HfI4 (C2/c): calculated and measured properties

Cohesive energy: measured: 3.18 eV per atom (heats of formation) | calculated: r2SCAN+rVV10 3.52 eV/atom
Density: measured: 5.6 g/cm³; 5.5 g/cm³ | calculated: r2SCAN+rVV10 5.65 g/cm³
Volume: measured: 40.23 Å³/atom (diffraction) | calculated: r2SCAN+rVV10 40.34 Å³/atom
Formation energy: measured: -493.7 kJ/mol, or -1.023 eV/atom (formation enthalpy, 298.15 K) | calculated: r2SCAN+rVV10 -1.024 eV/atom